compound  symmetry  system  method  remark  result  experiment
Hf2MoN3  P-3m1  -  GGA-PBE  -  ΔH_f -1.19 eV atom⁻¹  -
Pt4Ni4GeSi7  Pm  -2.4% equibiaxial strain in (001)  GGA-PBEsol  -  DOS near E_F (about ±0.4 eV) 0.304 states/eV per atom; E(ε) − E(0) 17.33 meV/atom; mean in-plane normal stress in the tension-positive convention -8.721 GPa  -
Zn7S2Se5  R3m  +2.25% uniaxial strain along [0001], other dimensions held  SevenNet-l3i5 (machine-learned potential)  -  E(ε) − E(0) 3.781 meV/atom; axial stress under uniaxial loading (tensile positive) 2.356 GPa  -
AlGa  P4/mmm  P = 4 GPa  rVV10  -  average v_F 14.76 10⁵ m/s  -
CrB-type CaSi  -  -  GGA-PBE  -  cell volume per atom 23.7 Å³ per atom  volume 24.22 Å³/atom (diffraction)
BeCo2O3  Imm2  -  WC  -  maximum spin magnetic moment on a single atom 2.033 μ_B  -
YScV2Si4S4  I4mm  -  LDA  -  DOS near E_F (about ±0.4 eV) 0.461 states/eV per atom  -
WPtSi  Pnma  -  PET-OMAD-S (machine-learned potential)  -  cell volume per atom 14.3 Å³ per atom  -
Ag2CdGeSe4  I-42m  -  GGA-PBE  -  ΔH_f -0.31 eV atom⁻¹  -
TiTaC2  P4/mmm  -  PET-OMAD-S (machine-learned potential)  -  cell volume per atom 10.4 Å³ per atom  -
TaTiRu2Rh2Co2  Pmmm  -  r²SCAN  -  DOS near E_F (about ±0.2 eV) 0.937 states/eV per atom  -
Ga2AlP3  Imm2  -  LDA  -  cell volume per atom 19.8 Å³ per atom  -
InGaN2  P3m1  +3.6% shear strain between [0001] and [1-100]  GFN1-xTB (tight binding)  without LO-TO splitting  highest Γ-point phonon frequency 465 cm⁻¹  -
TiMo  Cmmm  -  optB88-vdW  -  DOS near E_F (about ±0.2 eV) 1.136 states/eV per atom; average v_F 4.634 10⁵ m/s  -
PbHfNAs  P3m1  -  GGA-PBEsol  -  DOS near E_F (about ±0.2 eV) 0.372 states/eV per atom; average v_F 7.890 10⁵ m/s  -
GeSe2  -  sheet, on the lattice of HfSe2  r²SCAN  -  calculated energy gap 0.42 eV  -
InGaO3  R32  -1% equibiaxial strain in (0001)  GGA-PBEsol  -  cell volume per atom 11.1 Å³ per atom  unstrained InGaO3 (P63/mmc): volume 11.42 Å³/atom (diffraction)
ScTaO2Te2  P3m1  -  GGA-PBE  -  DOS near E_F (about ±0.2 eV) 0.663 states/eV per atom  -
Sb2SeTe2  -  sheet, +0.5% uniaxial strain along a shortest lattice vector  GGA-PBEsol  -  lowest zone-center optical phonon frequency (negative if imaginary) 50.38 cm⁻¹  -
Sn4S5Se3  R3m  uniaxially strained by -2.25% along [1-100], zero transverse strain  LDA  -  E(ε) − E(0) 3.481 meV/atom; axial stress under uniaxial loading (tensile positive) -2.154 GPa  -
Al2NP  P-6m2  -  LDA  -  calculated energy gap 0.37 eV  -
Al3Ti2  R-3m  -  r²SCAN  doubtful  DOS near E_F (about ±0.2 eV) 0.650 states/eV per atom  -
TiTaRuCu  P4mm  -  GGA-PBEsol  -  bulk elastic modulus 210 GPa  -
SnSi2Ge3  Imm2  uniaxially strained by -3% along [010], zero transverse strain  MACE-MPA-0 (machine-learned potential)  -  E(ε) − E(0) 8.219 meV/atom; axial stress under uniaxial loading (tensile positive) -3.808 GPa  -
LiGaO2  Pna2_1  -  HSE06@PBE  -  calculated smallest valence-to-conduction band gap at the same k-point 5.031 eV  band gap 5.6 eV (powder, optical band gap)
Sr2HfTiO6  Amm2  -  SevenNet-0 (machine-learned potential)  -  arithmetic mean of the Voigt and Reuss shear moduli 72.94 GPa; E_Hill 184.6 GPa; Poisson's ratio (Voigt–Reuss–Hill average) 0.265; aggregate compressional wave velocity V_P 6.096 km/s; polycrystalline transverse sound velocity 3.446 km/s; elastic-constant Debye temperature T_D 479.8 K  -
W3MoS2Se6  Pm  -  MACE-MPA-0+D3(BJ) (machine-learned potential)  -  cell volume per atom 20.0 Å³ per atom  -
In2AlAsSb2  P3m1  -1.6% biaxial strain in the (0001) plane  GGA-PBE  doubtful  DOS near E_F (about ±0.2 eV) 0.051 states/eV per atom  -
SnGeO2  Pmc2_1  -  rev-vdW-DF2  -  cell volume per atom 17.5 Å³ per atom  -
rutile-type CoF2  -  -3.6% equibiaxial strain in (001)  HSE06  -  net magnetic moment μ 0.00 μB/atom  -
hexagonal BaBr2  -  -  GGA-PBE  -  theoretical density 4.719 g/cm3; nearest-neighbor distance averaged over all atoms 3.333 Å; unit-cell parameter a 8.575 Å; lattice constant c 4.925 Å; Br-site bond distance averaged over the first neighbor shell 3.613 Å  BaBr2 (C23, Pnma): density 4.781 g/cm³
Mo3ReSe8  Pmm2  -  GFN1-xTB (tight binding)  doubtful: it relaxed to a cell whose proportions differ from the given one's by over 8%  DOS near E_F (about ±0.4 eV) 0.274 states/eV per atom; arithmetic mean of the Voigt and Reuss shear moduli 17.06 GPa; E_Hill 45.03 GPa; Poisson's ratio (Voigt–Reuss–Hill average) 0.320  -